Simulation summary

With DFT (r2SCAN), we obtain for rhombohedral Al2Ga4BP7 [#160] a volume of 19 Å³/atom.
With DFT-PBEsol, we obtain for orthorhombic TaVTiC3 [#44] a volume of 10 Å³/atom.
Calculations on trigonal In6P3AsSb2 [#156] (under uniaxial strain of -1.5% in the [1-100] direction) with DFT-PBEsol yield a volume of 29 Å³/atom.
Calculations on tetragonal ordered Hg0.5Zn0.5Te [#115] ((001) plane strained biaxially by +1.5%) with Stillinger-Weber (force field) yield a volume of 31 Å³/atom.
Calculations on CaPS3 [R-3] with r2SCAN+D3(BJ) yield a volume of 23 Å³/atom.
Calculations on trigonal Al3As2Bi [#156] with DFT (r2SCAN) yield a volume of 26 Å³/atom.
Calculations on tetragonal lanthanum copper oxysulfide [#129] (at a pressure of 5 GPa) with DFT (r2SCAN) yield a volume of 16 Å³/atom. In experiments on LaCuOS (P4/nmm) at ambient pressure, the volume is 17.00 Å³/atom (diffraction).
With r2SCAN+rVV10, we obtain for monoclinic GaInBP3 [#8] a volume of 18 Å³/atom.
With DFT-PBEsol, we obtain for tetragonal GaCaSr2N3 [#123] a volume of 18 Å³/atom.
Calculations on monoclinic W3Mo3Nb4Ta2 [#8] with hybrid DFT (HSE06) yield a volume of 17 Å³/atom.
With optB88-vdW, we obtain for TaTiGe2 [P2/m] a volume of 17 Å³/atom.
Calculations on ZnAl2O4 spinel [Fd-3m] (-1.5% uniaxial strain along [111]) with r2SCAN+D3(BJ) yield a volume of 9 Å³/atom. Measurements on unstrained ZnAl2O4 (Fd-3m) find a volume of 9.44 Å³/atom (diffraction).